When Mg3Bi2 (P-3m1) is measured, the bulk modulus is 38.4 GPa (resonant ultrasound spectroscopy). vdW-DF3-opt2 gives α-Mg<sub>3</sub>Bi<sub>2</sub> a bulk modulus of 38 GPa.